Calculated properties

According to PBEsol, LuYO3 [#156] (constrained to the LaLuO3 lattice) has a lowest optical phonon at the zone centre (negative if imaginary) of 102.0 cm⁻¹. At the SevenNet-0 (machine-learned potential) level, Sn2GeSi3N8 [#6] (under uniaxial strain of +1.2% in the [001] direction) shows a volume of 12.8 Å³ per atom. According to PBE, Ag2SeBr6 [#225] has a mean electron mass of 0.28 electron masses. At the PBE level, Sr3Zr2S4Te3 [I4mm] shows a density of 4.275 g/cm³, a mean distance to the nearest neighbour of 2.723 Å, a lattice constant a of 5.014 Å, a lattice constant c of 29.55 Å and a mean distance from the Sr site to its first shell of neighbours of 3.472 Å. According to PBE, AlSrLi3Te4 [#215] ((001) in-plane biaxial strain of +1%) has a hole mass (harmonic mean over directions) of 0.820 m_e, an energy relative to the unstrained cell of 0.751 meV/atom and a mean in-plane stress, positive in tension of 0.462 GPa. At the HSE06@PBE level, Nb2TaCs3O9 [#65] shows a calculated band gap of 3.18 eV. At the Stillinger-Weber (force field) level, HgCd4Te5 [#160] ((0001) in-plane biaxial strain of -0.8%) shows a volume of 33.6 Å³ per atom. In the lab, WSSe (Janus 2H-type monolayer, P3m1) shows a highest zone-centre phonon of 423 cm⁻¹ (monolayer, 10 K, Raman). At the GFN1-xTB (tight binding) level, WSSe [#164] (under uniaxial strain of +2.4% in the [1-100] direction) (remark: without LO-TO splitting) shows a top optical phonon of 421 cm⁻¹. According to r2SCAN, Zn2Hg2S3Se [#156] has a bulk modulus of 63 GPa. According to PBE, Al4RhPt [#123] has a density of states within about 0.2 eV of the Fermi level of 0.425 states/eV per atom. According to r2SCAN, SnSi5C6 [#156] ((10-10) in-plane biaxial strain of -0.75%) has a volume of 11.1 Å³ per atom. According to LDA, cubic ZrC (under uniaxial strain of +3% in the [001] direction) has a density of states within about 0.2 eV of the Fermi level of 0.150 states/eV per atom, a mean Fermi velocity of 5.500 10⁵ m/s, an energy relative to the unstrained cell of 15.41 meV/atom and a uniaxial stress, positive in tension of 12.68 GPa. At the PBE+SOC level, SiGe [#194] (remark: doubtful) shows a density of states within about 0.2 eV of the Fermi level of 0.344 states/eV per atom and a mean Fermi velocity of 11.64 10⁵ m/s. According to Stillinger-Weber (force field), Zn4S3Se [#6] (under uniaxial strain of +0.75% in the [001] direction) has an energy relative to the unstrained cell of 0.309 meV/atom and a uniaxial stress, positive in tension of 0.649 GPa. According to optB88-vdW, WCdMg2Te6 [#44] (remark: doubtful) has a density of states within about 0.2 eV of the Fermi level of 0.190 states/eV per atom. According to SevenNet-0 (machine-learned potential), Zn4Se3Te [#156] has a lowest optical phonon at the zone centre (negative if imaginary) of 34.11 cm⁻¹.